First-principles data

According to DFT (LDA), Hf-site Nb (NbHf) in rock-salt HfC (25% Nb-doped) has a unit cell dimension a of 4.537 Å, a ⟨d⟩ from the doped site to its 6 NNs of 2.269 Å and a relative change in mean atomic volume of -2.659 %.
According to DFT-PBEsol, O-site N (NO) (site 2 of 2) in SrTiO₃ [P4/mmm, No. 123] ((001)-oriented, in-plane biaxial strain of +1.5%, 1 of 18 sites doped) has a unit cell dimension a of 3.954 Å, a unit-cell edge length c of 3.878 Å, a ⟨d⟩ from the doped site to its 2 NNs of 1.941 Å and a relative change in mean atomic volume of 0.582 %.
According to DFT-PBEsol, L10 AuCu [P4/mmm] has a unit cell dimension a of 2.824 Å, a unit-cell edge length c of 3.565 Å, a ρ_calc of 15.22 g cm⁻³, an average nearest-neighbor distance of 2.677 Å and a minimum distance between any two atoms of 2.677 Å. Experiment gives AuCu (P4/mmm) a = 2.8, c = 3.67 Å (X-ray diffraction). Experiment gives AuCu (tetra-auricupride, P4/mmm) a density of 15.03 g/cm³.
According to DFT-PBEsol, ZnSe₂O₅ [Pbcn, No. 60] has a unit cell dimension a of 6.805 Å, a unit-cell edge length b of 10.44 Å and a unit-cell edge length c of 6.014 Å. Experimentally, it has a = 6.797, b = 10.412, c = 6.068 Å (X-ray diffraction, on the paper's own axes).
According to PBE+D3(BJ), Se-site Cl (ClSe) in ordered MoS₁.₅Se₀.₅ [Pmm2, No. 25] (on 1 of 4 sublattice sites) has a unit cell dimension a of 3.166 Å, a unit-cell edge length b of 12.22 Å, a unit-cell edge length c of 5.487 Å, a ⟨d⟩ from the doped site to its 3 NNs of 2.483 Å and a relative change in mean atomic volume of -1.108 %.
At the DFT-PBEsol level, N-site C (CN) (next to 6 Ti) in HfZr₂Ti₂N₅ [R3̄m, No. 166] (6.67% C-doped) shows a unit cell dimension a of 3.120 Å, a unit-cell edge length c of 38.32 Å, a ⟨d⟩ from the doped site to its 6 NNs of 2.132 Å and a relative change in mean atomic volume of 0.439 %.
According to PBE+D3(BJ), As2O3 [P21/c] has a unit cell dimension a of 10.78 Å, a unit-cell edge length b of 4.563 Å, a unit-cell edge length c of 13.34 Å, a ρ_calc of 4.032 g cm⁻³, an average nearest-neighbor distance of 1.820 Å and an angle between the a and c axes of the conventional cell of 96.39 degrees. Experimentally, As2O3 (arsenolite, Fd-3m) has a density of 3.86 g/cm³ (298 K).
According to DFT-PBE, Nb-site Zr (Zr_Nb) in NbVN₂ [P6̄m2, No. 187] (25% Zr-doped) has a unit cell dimension a of 2.886 Å, a unit-cell edge length c of 5.553 Å, a ⟨d⟩ from the doped site to its 6 NNs of 2.258 Å and a relative change in mean atomic volume of 1.796 %.
At the rev-vdW-DF2 level, CoCl₃ [P6₃/mcm, No. 193] shows a unit cell dimension a of 5.904 Å, a unit-cell edge length c of 5.607 Å, a ρ_calc of 3.244 g cm⁻³, an average nearest-neighbor distance of 2.239 Å and a mean bond length at the Cl site for 2-fold coordination of 2.239 Å.
According to DFT-PBE, CoNiCu [I4mm] has a unit cell dimension a of 2.504 Å, a unit-cell edge length c of 10.77 Å, a ρ_calc of 8.911 g cm⁻³, an average nearest-neighbor distance of 2.465 Å and a minimum distance between any two atoms of 2.445 Å.
According to DFT-PBEsol, hexagonal GaN ((0001) biaxial strain, ε_∥ = +2%) has a unit cell dimension a of 3.245 Å and a unit-cell edge length c of 5.136 Å. As measured, unstrained GaN (α, P63mc) has a = 3.189, c = 5.184 Å.
According to DFT-PBEsol, zinc-blende HgSe has a unit cell dimension a of 6.133 Å. Experimentally, it has a = 6.085 Å (zincblende, 300 K).
At the DFT-PBEsol level, SrHfO₃ [Pnma, No. 62] shows a unit cell dimension a of 5.766 Å, a unit-cell edge length b of 8.114 Å, a unit-cell edge length c of 5.735 Å, a ρ_calc of 7.775 g cm⁻³, an average nearest-neighbor distance of 2.159 Å and a minimum distance between any two atoms of 2.070 Å. Experimentally, it has a = 4.069 Å (perovskite, on the paper's own axes) and a density of 7.6 g/cm³ (orthorhombic perovskite).
At the DFT-PBEsol level, Ge-site Sb (SbGe) (site 3 of 3) in ordered Ge₀.₇₅Si₀.₂₅ [Pmm2, No. 25] (-3% biaxial strain in the (100) plane (cubic {110}), 1 in 48 substituted) shows a unit cell dimension a of 3.858 Å, a unit-cell edge length b of 4.061 Å, a unit-cell edge length c of 5.441 Å, a ⟨d⟩ from the doped site to its 4 NNs of 2.576 Å and a relative change in mean atomic volume of 0.632 %.
According to rVV10, Se-site Bi (BiSe) in pyrite-type PdSe₂ (12.5% Bi-doped) has a unit cell dimension a of 6.409 Å, a ⟨d⟩ from the doped site to its 4 NNs of 2.749 Å and a relative change in mean atomic volume of 3.476 %.
According to r²SCAN+D3(BJ), Se-site Cl (ClSe) (3-fold site) in BiSbSeTe₂ [Cm, No. 8] (on 1 of 6 sublattice sites) has a unit cell dimension a of 7.530 Å, a unit-cell edge length b of 4.259 Å, a unit-cell edge length c of 20.11 Å, a ⟨d⟩ from the doped site to its 3 NNs of 3.012 Å and a relative change in mean atomic volume of 0.721 %.